crystal  space group  system  theory  remark  theoretical smallest direct gap [eV]  expt.
Li16Nb2N8O  R-3  -1.6% biaxial strain in the (0001) plane  HSE06@PBE  -  4.694  -
BiSb3S6  Cm  -  r²SCAN+rVV10  -  0.460  -
monoclinic GeCSe4  Cc  -  PW91  -  1.187  -
CaZn2P2  P-3m1  +2% biaxial strain in the (0001) plane, other dimensions held  LDA  -  0.692  -
monoclinic Y2Sc3AlN6  C2/m  -  HSE06+D3(BJ)  -  2.200  -
tetragonal LiAgSe  P4/nmm  (001) in-plane biaxial strain of -2%  PBE0  -  2.664  -
rhombohedral InGaS3  R3c  (0001) in-plane biaxial strain of +1.5%  PBE0  -  2.000  unstrained InGaS3 (P61): band gap 2.73 eV (imaging spectroscopic ellipsometry)
GeSi2N4  P21/m  -  r²SCAN+D3(BJ)  -  4.432  -
SnGeO4  Pmn21  -  GW (G0W0 from PBEsol)  -  2.092  -
Mg2TiSnO6  R3  -  GGA-PBEsol  -  3.183  -
WMoSe4  P-3m1  -1.5% uniaxial strain along [11-20]  HSE06@PBE  -  2.025  unstrained WMoSe4 (alloy, P63/mmc): smallest direct gap 1.6 eV (80 K, reflectance)
LaLuO3  P3m1  -  GGA-PBE  -  4.411  LaLuO3 (perovskite, Pnma): optical gap 5.6 eV
cubic InAl3As4  P-43m  uniaxially strained by +0.75% along [001]  B3LYP  -  2.372  -
In2SeS  P-3m1  -  PBE0@PBE  -  1.912  -
hexagonal CsMgCl3  -  under uniaxial strain of +1.5% in the [0001] direction, other dimensions fixed  LDA  -  4.983  unstrained CsMgCl3 (P63/mmc): band gap 8.5 eV
KLaTiO4  P4/nmm  -  TPSS  -  2.826  band gap 4.09 eV (powder)
tetragonal PbSnSe2  P4mm  -  LDA  doubtful: the gap is so narrow that the bands may be crossed or inverted  0.461  -
rhombohedral Sc3InN4  R-3m  -  TPSS  -  1.705  -
orthorhombic Zn2CdS3  Cmc21  -  rSCAN  -  2.238  -
rhombohedral KPt2S3  R-3m  -  GW (G0W0 from PBEsol)  -  1.993  -
GeSSe  -  atomically thin sheet, isotropic in-plane strain of +2%  HSE  -  1.418  -
rhombohedral Pb2HfTiO6  R3m  -  LDA  -  2.658  -
TiSiC2  P63mc  -  PBE0  -  2.584  -
ScZnInO4  R3m  -2.4% uniaxial strain along [11-20]  PBE0  -  4.181  -